Simulation summary

Within HSEsol, ZnIn2SnP4 (I-42m) is found to have a theoretical direct band gap of 1.52 eV, a density of 4.73 g/cc and an E_hull (compound itself excluded from the hull) of 7 meV atom⁻¹.
hexagonal Ca3PbBr8 (#186) was studied in HSEsol, where its theoretical direct band gap equals 4.93 eV, its density equals 3.82 g/cc and its E_hull (compound itself excluded from the hull) equals 9 meV atom⁻¹.
Within HSE06, orthorhombic BaGa2Sb2 (#62) is found to have a theoretical direct band gap of 0.51 eV and a theoretical fundamental gap including spin–orbit effects of 0.41 eV. In experiments on it, the band gap is 0.35 eV (orthorhombic, approximate).
Within HSE06, trigonal CaSb4Te7 (#164) is found to have a theoretical direct band gap of 0.48 eV and a theoretical fundamental gap including spin–orbit effects of 0.00 eV.
monoclinic BiTeSe (#12) was studied in HSE06, where its theoretical direct band gap equals 0.93 eV.
orthorhombic PbTi2O6 (#60) was studied in HSE06, where its theoretical direct band gap equals 3.38 eV and its theoretical fundamental gap including spin–orbit effects equals 3.32 eV.
Within HSE06, Zn5Te4S (Imm2) is found to have a theoretical direct band gap of 1.99 eV.
Within HSE06, rhombohedral GdAg3Se3 (#148) is found to have a theoretical direct band gap of 1.62 eV and a theoretical fundamental gap including spin–orbit effects of 1.52 eV.
orthorhombic Mg5Se4S (#71) was studied in HSE06, where its theoretical direct band gap equals 2.71 eV and its theoretical fundamental gap including spin–orbit effects equals 2.65 eV.
Within r²SCANh, Cu2InBSe4 (I-42m) is found to have a theoretical direct band gap of 0.76 eV, a theoretical fundamental gap including spin–orbit effects of 0.70 eV, a density of 5.81 g/cc and an E_hull (compound itself excluded from the hull) of 27 meV atom⁻¹.
rhombohedral CdInAsS (#160) was studied in HSE06, where its theoretical direct band gap equals 0.91 eV.
tetragonal Ag2ZnP2O7 (#136) was studied in HSE06, where its theoretical direct band gap equals 4.04 eV.
trigonal Mg2VO3 (#164) was studied in HSE06, where its theoretical direct band gap equals 3.48 eV.
SrTe2 (I4/mcm) was studied in HSE06, where its theoretical direct band gap equals 1.99 eV and its theoretical fundamental gap including spin–orbit effects equals 0.75 eV.
monoclinic Mn3Ge5Br16 (#12) was studied in HSE06, where its theoretical direct band gap equals 3.53 eV, its theoretical fundamental gap including spin–orbit effects equals 3.41 eV, its density equals 3.80 g/cc and its E_hull (compound itself excluded from the hull) equals 30 meV atom⁻¹.
monoclinic Ba2DyBiO6 (#12) was studied in HSE06 (remark: 4f levels left out), where its theoretical direct band gap equals 3.69 eV and its theoretical fundamental gap including spin–orbit effects equals 3.69 eV.
Within HSE06, orthorhombic CsDyCdSe3 (#63) (remark: 4f levels left out) is found to have a theoretical direct band gap of 3.07 eV and a theoretical fundamental gap including spin–orbit effects of 2.95 eV. Experiment gives CsDyCdSe3 (Cmcm) a band gap of 2.51 eV (single crystal, (001) face).
Within HSE06, orthorhombic Lu2UO6 (#71) is found to have a theoretical direct band gap of 2.92 eV.
Within HSE06, monoclinic Tl4OTe (#11) is found to have a theoretical direct band gap of 0.44 eV.
cubic Li7NbP4 (#215) was studied in HSE06, where its theoretical direct band gap equals 2.14 eV, its theoretical fundamental gap including spin–orbit effects equals 1.98 eV, its density equals 2.18 g/cc and its E_hull (compound itself excluded from the hull) equals 27 meV atom⁻¹.
triclinic CrRh7Se36Cl24 (#1) was studied in HSE06, where its theoretical direct band gap equals 2.48 eV.
Within HSE06, rhombohedral Bi2SiSe4 (#166) is found to have a theoretical direct band gap of 0.64 eV and a theoretical fundamental gap including spin–orbit effects of 0.11 eV.
tellurite (TeO2) was studied in HSE06, where its theoretical direct band gap equals 3.32 eV and its theoretical fundamental gap including spin–orbit effects equals 3.23 eV. In the lab, it shows an optical gap of 3.7 eV (optical absorption).
Ca2VO3 (P-3m1) was studied in r²SCAN+U, where its theoretical direct band gap equals 2.35 eV.